First-principles data

A15 SnV3 (Pm-3n) by BEEF-vdW -> mean atomic volume 15.3 Å^3/atom [expt.: volume = 15.44 Å³/atom (diffraction)]
scheelite-type BaMoO4 (I41/a) by r²SCAN+rVV10 -> mean atomic volume 16.4 Å^3/atom [expt.: volume = 16.67 Å³/atom (298 K, diffraction)]
C15 Fe2Y (Fd-3m) by PBE0 -> mean atomic volume 17.8 Å^3/atom
WLi2O4-I by DFT (LDA) -> mean atomic volume 12.7 Å^3/atom [expt.: volume = 13.61 Å³/atom (diffraction)]
ZrGeTe4 (Cmc21) by r²SCAN-L -> mean atomic volume 31.4 Å^3/atom [expt.: volume = 29.04 Å³/atom (150 K, diffraction)]
C15 Mo2Hf by DFT (LDA) -> mean atomic volume 17.2 Å^3/atom [expt.: volume = 18.13 Å³/atom (diffraction)]
CoP3 (Im-3) by DFT-PBEsol -> mean atomic volume 13.9 Å^3/atom [expt.: volume = 14.33 Å³/atom (diffraction)]
Th2Se5 (Pbcn) by DFT-HSE06 -> mean atomic volume 24.4 Å^3/atom [expt.: volume = 24.07 Å³/atom (diffraction)]
SmNaP2S6 (P21/c) by vdW-DF2 -> mean atomic volume 23.8 Å^3/atom [expt.: volume = 21.80 Å³/atom (diffraction)]
ThOTe (P4/nmm) by SCAN -> mean atomic volume 21.7 Å^3/atom [expt.: volume = 21.27 Å³/atom (100 K, diffraction)]
MnGeP2 chalcopyrite by vdW-DF2 -> mean atomic volume 22.1 Å^3/atom
Rb4GeP4Se12 (Pca21) by AM05 (remark: it relaxed far from the starting structure) -> mean atomic volume 32.6 Å^3/atom [expt.: volume = 30.18 Å³/atom (293 K, diffraction)]
stephanite (Ag5SbS4) by HSE06+D3 -> mean atomic volume 19.8 Å^3/atom [expt.: volume = 20.80 Å³/atom (diffraction)]
VNaSi2O6 (C2/c) by r²SCAN+U, at 300 K with vibrations -> mean atomic volume 10.8 Å^3/atom [expt.: volume = 10.67 Å³/atom (296 K, diffraction)]
spinel CoCr2O4 (Fd-3m) by DFT-HSE06 -> mean atomic volume 10.3 Å^3/atom [expt.: volume = 10.34 Å³/atom (diffraction)]
Rh2Y (Fd-3m) by PBE+D3 -> mean atomic volume 17.3 Å^3/atom [expt.: volume = 17.56 Å³/atom (diffraction)]
α-La2S3 by DFT-HSE06 -> mean atomic volume 25.0 Å^3/atom [expt.: volume = 25.78 Å³/atom (diffraction)]
cubic Laves phase Cr2Zr by B3LYP -> mean atomic volume 18.1 Å^3/atom [expt.: volume = 15.65 Å³/atom (diffraction)]
La10OSe14 (I41/acd) by optB86b-vdW -> mean atomic volume 26.5 Å^3/atom [expt.: volume = 26.52 Å³/atom (153 K, diffraction)]
B2 YRh (Pm-3m) by B3LYP -> mean atomic volume 20.6 Å^3/atom [expt.: volume = 19.77 Å³/atom (diffraction)]
Ni3Ti-type Pd3Hf by OFR2 -> mean atomic volume 15.5 Å^3/atom [expt.: volume = 15.57 Å³/atom (diffraction)]
H-form P4O10 by PET-OMat (a learned potential that was trained on PBE), at its own relaxed structure and not DFT's -> mean atomic volume 16.4 Å^3/atom [expt.: volume = 14.48 Å³/atom (diffraction)]
Cu3N (Pm-3m) by AM05 -> mean atomic volume 13.4 Å^3/atom [expt.: volume = 13.87 Å³/atom (diffraction)]
AlB2-type TaB2 (P6/mmm) by r²SCAN, at 300 K with vibrations -> mean atomic volume 9.2 Å^3/atom [expt.: volume = 8.93 Å³/atom (diffraction)]